Mg2Pt5Au [No. 55] by r2SCAN -> absolute value of eQV_zz/h at the gold nucleus 164 MHz, highest-frequency Au NQR line 82.1 MHz
Li2HfF6 [P-31m], interstitial F, in the growth that favours it most by r²SCAN with HSE06 band edges -> defect formation energy at mid-gap 0.11 eV
As2Se3 [P-1] by r²SCAN with spin–orbit coupling -> Seebeck coefficient α at 600 K without doping -274 μV K⁻¹
InGaN2 [No. 26], neutral vacant Ga site (VGa), under gallium-rich conditions by r2SCAN -> unrelaxed defect formation energy 8.19 eV
CsBaMnS4 [No. 11] by r²SCAN with spin–orbit coupling -> magnetocrystalline anisotropy constant 0.0026 MJ/m³, E_MAE 0.0032 meV per magnetic atom
C13H15ClO [No. 2] by r²SCAN+rVV10 shifted to the HSE06 gap -> Abbe number Vd 13
skutterudite cobalt triantimonide, geometry optimized with r2SCAN by G0W0@r²SCAN, plus r²SCAN's shift by spin-orbit coupling -> computed direct gap Eg^dir 0.59 eV; vs observed: band gap 0.03 eV (skutterudite, ultraviolet photoemission spectroscopy)
WFeNiIr [I-4m2], 193Ir Mössbauer spectrum by r2SCAN -> ΔEQ(Ir) -1.61 mm/s, zz component of the Ir electric-field-gradient tensor in its principal axis system -10.4 ×10²¹ V/m², Ir quadrupolar asymmetry parameter ηQ 0.00
ScFe10Si2 [No. 71] by r²SCAN with spin–orbit coupling -> Sc orbital magnetic moment (spin quantization axis along b) -0.007 Bohr magnetons, Si orbital magnetic moment (spin quantization axis along b) -0.001 Bohr magnetons, mL(Sc) with spins along the a direction -0.008 Bohr magnetons, mL(Si) with spins along the a direction -0.002 Bohr magnetons
HgSO4·3H2O [No. 9] by r²SCAN+rVV10 -> zz component of the Hg electric-field-gradient tensor in its principal axis system 20.7 ×10²¹ V/m², Hg quadrupolar asymmetry parameter ηQ 0.87, absolute value of eQV_zz/h at the mercury nucleus 193 MHz, highest-frequency Hg NQR line 108 MHz
HfZrAu2Ga2 [No. 187] by r2SCAN -> zz component of the Au electric-field-gradient tensor in its principal axis system 7.81 ×10²¹ V/m², Au quadrupolar asymmetry parameter ηQ 0.00, absolute value of eQV_zz/h at the gold nucleus 103 MHz, highest-frequency Au NQR line 51.6 MHz
NiO2 [R-3m] by r²SCAN+U+rVV10 and r²SCAN+U -> effective mass of the hole polaron 3.9 m0
BaSr2Pt2 [No. 127] by r2SCAN -> zz component of the Pt electric-field-gradient tensor in its principal axis system -19.0 ×10²¹ V/m², Pt quadrupolar asymmetry parameter ηQ 0.95
TiFe2Ni [P4/mmm] by r²SCAN with spin–orbit coupling -> magnetocrystalline anisotropy constant -0.26 MJ/m³, E_MAE -0.040 meV per magnetic atom
ScFe6Ge6 [No. 191] by r²SCAN with spin–orbit coupling -> μ_orb of Fe (spins ∥ c) 0.056 Bohr magnetons, mL(Fe) with spins along the a direction 0.056 Bohr magnetons
sillenite-type Bi12GeO20, Ge self-interstitial (Ge(i)) by r²SCAN with HSE06 band edges -> zero-phonon line for hole capture in charge state +3 1.84 eV, reorganization energy for hole capture by the q = +3 defect 1.32 eV, mean phonon energy ħω for hole capture at q = +3 35 meV, classical barrier height Eb for nonradiative h⁺ capture at q = +3 0.05 eV
BiHgI [No. 12] by r²SCAN+rVV10 -> absolute value of eQV_zz/h at the mercury nucleus 228 MHz, highest-frequency Hg NQR line 131 MHz
BaV2O6·H2O [No. 19], geometry optimized with r2SCAN by G0W0@PBE -> computed direct gap Eg^dir 5.41 eV
Pr2Mn3Sb4S12 [No. 2] by r2SCAN -> TN (without 4f moments) 58 K
La3PtTe2 [No. 139] by r²SCAN+rVV10 -> zz component of the Pt electric-field-gradient tensor in its principal axis system 69.1 ×10²¹ V/m², Pt quadrupolar asymmetry parameter ηQ 0.00
rhombohedral MgPSe3(0001) on a 6H silicon carbide (0001)B substrate by r²SCAN+rVV10 -> work per unit area to separate the interface into two free surfaces 0.49 J m⁻², shortest film–substrate distance 2.52 Å, interface dipole -0.92 eV
La4SiO8 [No. 62], mobile electrons by r²SCAN with spin–orbit coupling (remark: The electrons are so heavy that they may hop rather than move in bands, which the calculation assumes) -> Seebeck coefficient α for a doping density of 1e+18/cm³ at 300 K -730 μV K⁻¹, Seebeck coefficient α for a doping density of 1e+19/cm³ at 300 K -532 μV K⁻¹, Seebeck coefficient α for a doping density of 1e+20/cm³ at 300 K -333 μV K⁻¹, Seebeck coefficient α for a doping density of 1e+21/cm³ at 300 K -139 μV K⁻¹
ScTi2In [No. 63] by r2SCAN -> Curie point 299 K, T_ord (mean field) 507 K, Weiss temperature θW 438 K, spin-wave stiffness 134 meV Å², exchange stiffness 2.5 pJ/m
C12H16N6O6 [No. 14] by r²SCAN+rVV10 shifted to the HSE06 gap -> Abbe number Vd 9.4